Calculated properties

- Cu2Sb-type dimanganese arsenide, (001)-oriented surface, 19.0 Å thick layer: r2SCAN meta-GGA DOS within ~0.2 eV of EF 0.590 states/eV per atom, spin polarization near the Fermi level -15.77 %, largest atomic spin magnetic moment 3.898 μ_B
- hafnium phosphide in Fm-3m, no. 225, (001)-oriented surface, 15.7 Å thick layer: WC DOS within ~0.2 eV of EF 0.402 states/eV per atom
- δ1-molybdenum mononitride, (11-20)-oriented surface, 8.6 Å thick layer: DFT (PBE) DOS within ~0.2 eV of EF 0.626 states/eV per atom
- BaNa9 in P-6m2, (11-20) surface, 3.9 Å film: WC DOS within ~0.2 eV of EF 0.532 states/eV per atom
- cobalt monoboride in Pnma, no. 62: revPBE (remark: doubtful) DOS within ~0.2 eV of EF 0.172 states/eV per atom
- Ni2InSb in Pmn21, no. 31, (100)-oriented surface, 7.7 Å thick layer: DFT (PBEsol) DOS within ~0.2 eV of EF 0.530 states/eV per atom
- Zr2NiZnAl2 in C2/m, no. 12: DFT (PBEsol) DOS within ~0.2 eV of EF 0.737 states/eV per atom
- TiTaAl4 in Amm2, no. 38, (010)-oriented surface, 3.9 Å thick layer: DFT (PBEsol) DOS within ~0.2 eV of EF 0.709 states/eV per atom
- AuSn2 in I4/mmm, no. 139, (001)-oriented surface, 6.5 Å thick layer: DFT-LDA DOS within ~0.2 eV of EF 0.498 states/eV per atom
- manganese phosphorus triselenide in C2/m, no. 12: rev-vdW-DF2 DOS within ~0.2 eV of EF 0.404 states/eV per atom, spin polarization near the Fermi level 51.42 %, largest atomic spin magnetic moment 4.015 μ_B [measured: MnPSe3 (R-3): ordered moment = 4.67 μB (for Mn, give or take 0.15, at 15 K, by neutron total scattering, on a powder)]
- Fe2Co in Fmmm, (010) surface, 10.1 Å film: DFT (PBE) DOS within ~0.2 eV of EF 0.785 states/eV per atom, spin polarization near the Fermi level -58.32 %, largest atomic spin magnetic moment 2.757 μ_B
- RuRhAl2 in P4/mmm, no. 123: DFT (PBEsol) DOS within ~0.2 eV of EF 0.409 states/eV per atom, average band velocity magnitude at EF 5.493 10⁵ m/s
- C40 NbSi2 in P6222, (0001) surface, 11.0 Å film: RPBE DOS within ~0.2 eV of EF 0.779 states/eV per atom
- B2 HfCo: DFT (PBEsol) (remark: not the ground state) DOS within ~0.2 eV of EF 0.974 states/eV per atom, average band velocity magnitude at EF 3.603 10⁵ m/s, spin polarization near the Fermi level -8.73 %, largest atomic spin magnetic moment 0.747 μ_B
- actinium, (110)-oriented film, around 10 angstroms thick, outermost actinium swapped out for lead: DFT (PBEsol) (remark: doubtful) DOS within ~0.2 eV of EF 1.359 states/eV per atom
- VPt3Se8 in P-3m1, no. 164, free-standing 2D crystal, 2 ML: PBE+D3(BJ) DOS within ~0.2 eV of EF 0.344 states/eV per atom, spin polarization near the Fermi level 70.88 %, largest atomic spin magnetic moment 1.440 μ_B